First-principles data

## cubic SnCuNi2 (space group Fm-3m)
PBE results
average volume per atom: 13.4 A^3/atom
experiment: volume = 13.05 Å³/atom (diffraction)